Q: What does DFT-LDA give for SnGeBi2Te5 in R3m?
A: The calculated band gap is 0.3 eV.

Q: What does SG4 give for CaAl2S4 in I422, #97?
A: The calculated band gap is 3.3 eV.
Experiment gives CaAl2S4 (Fddd) a band gap of 4.63 eV (single crystal, 300 K, optical energy gap).

Task: estimate the r2SCAN+rVV10 result for Au4TeSe in P4mm, #99 (remark: doubtful: the gap is so narrow that the bands may be crossed or inverted).
Answer: calculated band gap 0.0 eV

Q: What does HSEsol give for SrZn2AgGa in I4mm, #107?
A: The calculated band gap is 0.0 eV.

Q: What does DFT-LDA give for Cs2MoOBr5 in I4mm, #107 (keeping the Cs2MoOCl5 lattice)?
A: The calculated band gap is 0.2 eV.

Task: estimate the r2SCAN+SOC result for RbAg5 in P6/mmm, #191.
Answer: calculated band gap 0.0 eV

Task: estimate the GW (G₀W₀@PBEsol) result for SrMoO4 in Cmcm, #63.
Answer: calculated band gap 6.4 eV

Task: estimate the HISS result for MgSiO3 post-perovskite in Cmcm.
Answer: calculated band gap 8.6 eV
In the lab, MgSiO3 (enstatite, Pbca) shows a band gap of 8.8 eV (300 K, normal-incidence specular reflectance).

Task: estimate the HSE12 result for Cs2Sr2PBi in P4mm (+1.5% biaxial strain in the (100) plane).
Answer: calculated band gap 1.6 eV

Task: estimate the HSE06 hybrid DFT result for HgZn3S4 in P-43m, #215.
Answer: calculated band gap 2.3 eV

Task: estimate the HISS result for MnReGa2Si2 in Imma.
Answer: calculated band gap 2.0 eV

Task: estimate the M06-SX result for In4AlGaP4Sb2 in P1 (on the lattice of In4AlGaAs4Sb2).
Answer: calculated band gap 0.5 eV